First-principles data

When monoclinic aluminium niobate is calculated with DFT (r2SCAN), the shortest distance from Al to its first shell of neighbours is 1.838 Å and the longest distance from Al to its first shell of neighbours is 1.966 Å.
When C10F8 [P2_1/c] is calculated with rVV10, the lowest optical phonon at the zone centre (negative if imaginary) is 22.48 cm⁻¹.
When Fe2P [I4/mcm] is calculated with DFT (PBEsol), the formation energy is -0.4 eV per atom. Experiment gives Fe2P (P-62m) a formation enthalpy of -39 kcal/mol (298 K).
We ran MACE-MPA-0 (machine-learned potential) on Mn2Al2Si [P-3m1] and found that its lowest optical phonon at the zone centre (negative if imaginary) is 110.2 cm⁻¹.
We ran DFT (r2SCAN) on TaNb2W4Cu [R-3m] and found that its density is 14.96 g/cm³, its mean distance to the nearest neighbour is 2.689 Å, its lattice constant a is 4.496 Å, its lattice constant c is 22.18 Å and its mean distance from the Cu site to its 8 nearest neighbours is 2.746 Å.
We ran PET-OMat-S (machine-learned potential) on TaV2MoO6 [R3] (ε_biax = -1.6% in the (0001) plane) (remark: doubtful: it relaxed to a cell whose proportions differ from the given one's by over 8%) and found that its volume is 12 Å³ per atom.
We ran HISS on D022 NbAl3 [I4/mmm] and found that its volume is 16 Å³ per atom.
We ran DFT (r2SCAN) on andalusite (Al2SiO5) (16 GPa) and found that its hole mass (harmonic mean over directions) is 3.379 m_e and its median energy of the optical transitions is 14.74 eV.
We ran r2SCAN+rVV10 on As4SO7 [P-1] and found that its calculated smallest direct gap is 3.483 eV.
We ran PET-MAD-S 1.6 (machine-learned potential) on Li4CuBr5 [R3m] and found that its formation energy is -1.6 eV per atom.
When LiGe2P3 [Imm2] is calculated with DFT (PBEsol), the bulk modulus is 57 GPa.
When Co2AgCu [R-3m] (+−+− spin arrangement) is calculated with WC, the magnetic moment is 0.0 μB per atom.
When TiPd2Co [P4/mmm] is calculated with DFT (PBEsol), the magnetic moment is 0.2 μB per atom.
We ran hybrid DFT (HSE06) on La2CoNiC [P4/mmm] and found that its bulk modulus is 99 GPa.
When CrAl12 [Im-3] is calculated with PBEsol+DMFT, the largest lasting moment of a d shell in the paramagnet is 0.325 μB, the largest instantaneous moment of a d shell is 1.979 μB and the mass enhancement of the quasiparticles is 1.086.
When MnB4 [Immm] is calculated with HISS, the volume is 7 Å³ per atom. In the lab, MnB4 (C2/m) shows a volume of 7.33 Å³/atom (diffraction).